DFT results

| Crystal | Symmetry | Functional | Heat of formation [eV atom⁻¹] | measured |
|---|---|---|---|---|
| Pb$_{2}$O$_{3}$ | P2$_{1}$/c, no. 14 | optB86b-vdW | -1.08 | formation enthalpy = -491.7 kJ/mol, or -1.019 eV/atom (298 K) |
| LiBO2 | P21/c | r2SCANh | -2.57 | formation enthalpy = -1017.9 kJ/mol |
| tetragonal scheelite VBiO$_{4}$ | I4$_{1}$/a, no. 88 | HSE06+D3 | -1.95 | - |
| Dy$_{2}$O$_{3}$ | Ia$\bar{3}$, no. 206 | vdW-DF3-opt2 | -3.80 | formation enthalpy = -1865.2 kJ/mol (cubic, 298 K) |
| Th$_{3}$N$_{4}$ | R$\bar{3}$m, no. 166 | MS2 | -1.61 | formation enthalpy = -1315 kJ/mol (298 K) |
| trippkeite (CuAs$_{2}$O$_{4}$) | - | r2SCAN+U | -1.22 | - |
| alpha-SnS | Pnma, no. 62 | OFR2 | -0.48 | formation enthalpy = -100 kJ/mol (298 K) |
| tetragonal LaC$_{2}$ | I4/mmm, no. 139 | r2SCAN+D4 | -0.33 | formation enthalpy = -17 kcal/mol (298 K) |
| YNiSb | F-43m | revPBE | -0.89 | - |
| ferroelectric TaLiO$_{3}$ | R3c, no. 161 | r2SCAN+D4 | -2.98 | formation enthalpy = -1416 kJ/mol, or -2.935 eV/atom (rhombohedral, powder, 298 K, oxide melt solution calorimetry with thermochemical cycle) |
| Bi$_{4}$Si$_{3}$O$_{12}$ | I$\bar{4}$3d, no. 220 | r2SCANh | -2.18 | - |
| AgCs$_{2}$F$_{4}$ | Cmce, no. 64 | vdW-DF2 | -2.38 | - |
| NiLuC$_{2}$ | Amm2, no. 38 | MS2 | -0.26 | - |
| B2 GaNi | - | r2SCAN | -0.35 | formation enthalpy = -89.81 kJ/mol (powder, 298 K, direct synthesis calorimetry) |
| PbTlI$_{3}$ | Cmcm, no. 63 | AM05 | -0.60 | - |
| kesterite ZnCu$_{2}$GeS$_{4}$ | - | r2SCAN+D3 | -0.56 | - |